r2SCAN gives α-NiMoO4 (C2/m) a calculated widest band gap in the vicinity of the Fermi level of 2.312 eV and a calculated energy gap between occupied and unoccupied states of 2.312 eV. As measured, it has a band gap of 2.35 eV (monoclinic alpha-NiMoO4, powder, UV-Vis absorption).